{"compound": "Hf4TaC5", "space_group": "R-3m", "method": "r2SCAN meta-GGA", "formation energy [eV/atom]": -1.03}
{"compound": "PbTlLi6", "space_group": "R-3m", "method": "r2SCAN+rVV10", "density [g/cm³]": 5.17, "energy above competing phases [meV/atom]": 7, "cohesive energy [eV/atom]": 2.21, "states at Fermi level [per eV per atom]": 0.33}
{"compound": "CaPdTeO6", "space_group": "P-31c", "system": "(0001) surface", "method": "r2SCAN meta-GGA", "remark": "may be polar", "surface energy [J/m2]": 1.79}
{"compound": "rankinite (Ca3Si2O7)", "system": "Na at an interstitial site", "method": "the study of a defect (r2SCAN, against HSE06's band edges)", "defect's formation energy in mid-gap, under the growth that favours it [eV]": -0.07, "interstitial's formation energy in mid-gap, from its element [eV]": -0.73}
{"compound": "PdAs2", "space_group": "Pnnm", "method": "r2SCAN meta-GGA", "shear modulus [GPa]": 52, "Young's modulus [GPa]": 136}
{"compound": "GdNi2Hg", "space_group": "Pmma", "method": "r2SCAN meta-GGA", "formation energy [eV/atom]": -0.38}
{"compound": "NdRhBr", "space_group": "R-3m", "method": "rev-vdW-DF2", "density [g/cm³]": 6.55, "energy above competing phases [meV/atom]": 27, "states at Fermi level [per eV per atom]": 0.15}
{"compound": "Al16Pd7Hf6", "space_group": "Fm-3m", "method": "r2SCAN meta-GGA", "density [g/cm³]": 8.00, "energy above competing phases [meV/atom]": -28, "cohesive energy [eV/atom]": 5.04, "states at Fermi level [per eV per atom]": 0.22}
{"compound": "TaGe", "space_group": "Pnma", "method": "r2SCAN meta-GGA", "volume [Å³/atom]": 16.6}
{"compound": "Ta2CTe2", "space_group": "P-3m1", "method": "DFT-LDA", "bulk modulus [GPa]": 71}
{"compound": "Ti3GeO8", "space_group": "C222", "method": "r2SCAN meta-GGA", "shear modulus [GPa]": 69, "Young's modulus [GPa]": 185}
{"compound": "AlMn3Nb2 (11-21)", "space_group": "P6_3/mmc", "method": "r2SCAN meta-GGA", "surface energy [J/m2]": 2.34}
{"compound": "In2Pd2Y (111)", "space_group": "P2_1/m", "method": "r2SCAN meta-GGA", "work function [eV]": 3.88}
{"compound": "MgNaP", "space_group": "P4/nmm", "method": "r2SCAN meta-GGA", "net magnetic moment [μB/atom]": 0.00}
{"compound": "CoSi3P3", "space_group": "P2_1", "method": "r2SCAN meta-GGA", "shear modulus [GPa]": 103, "Young's modulus [GPa]": 243}
{"compound": "La8Sc7MoO24", "space_group": "P-1", "system": "(11-1) surface", "method": "r2SCAN meta-GGA", "surface energy [J/m2]": 1.35}
{"compound": "MgBa2C6O6N6", "space_group": "R-3", "method": "r2SCAN meta-GGA", "volume [Å³/atom]": 11.4, "observed": "volume 11.37 Å³/atom (153 K, diffraction)"}
{"compound": "Au4V", "space_group": "I4/m", "method": "r2SCAN meta-GGA", "volume [Å³/atom]": 17.1}
{"compound": "InTi3O (100)", "space_group": "Pm-3m", "method": "RPBE", "adsorption energy of H by RPBE [eV]": -0.42}
{"compound": "Sn3Se3S", "space_group": "P2_1/m", "method": "HSE06 hybrid DFT", "computed band gap [eV]": 0.11}
{"compound": "TaCu2RbTe4", "space_group": "Ama2", "method": "derived from HSE06, and from the study of doping limits (r2SCAN, against HSE06's band edges)", "span between the two doping limits [eV]": 1.86}
{"compound": "Sr2Sc2(B2O5)(BO3)2", "space_group": "P-1", "method": "r2SCAN+rVV10", "formation energy [eV/atom]": -3.21}
{"compound": "PdY2BaO5", "space_group": "P4/mbm", "method": "r2SCAN meta-GGA", "volume [Å³/atom]": 13.9, "observed": "volume 13.78 Å³/atom (diffraction)"}
{"compound": "MoHf2Si2", "space_group": "P4/mbm", "method": "r2SCAN meta-GGA", "formation energy [eV/atom]": -0.81}
{"compound": "BiAl15As16S48", "space_group": "Cm", "method": "optB86b-vdW", "volume [Å³/atom]": 21.8}
{"compound": "larnite (Ca2SiO4)", "method": "HSE06 hybrid DFT", "computed band gap [eV]": 6.64}
{"compound": "W2Ti2Ba5O15", "space_group": "P-3m1", "method": "r2SCAN meta-GGA", "net magnetic moment [μB/atom]": 0.00}
{"compound": "ZrFe3Ge2", "space_group": "P63/mmc", "method": "r2SCAN meta-GGA", "energy of the cheapest swap of two unlike atoms [eV]": 1.88}
{"compound": "CrMn2B4", "space_group": "Immm", "method": "r2SCAN meta-GGA", "computed band gap [eV]": 0.00}
{"compound": "ferroelectric TaLiO3", "space_group": "R3c", "method": "TASK", "computed band gap [eV]": 4.96, "observed": "band gap 4.5 eV (UV absorption edge)"}
{"compound": "V3Sr2O9", "space_group": "Cc", "method": "HSE06 hybrid DFT", "computed band gap [eV]": 3.13}
{"compound": "beta-Ni4Mo", "method": "r2SCAN meta-GGA", "net magnetic moment [μB/atom]": 0.00}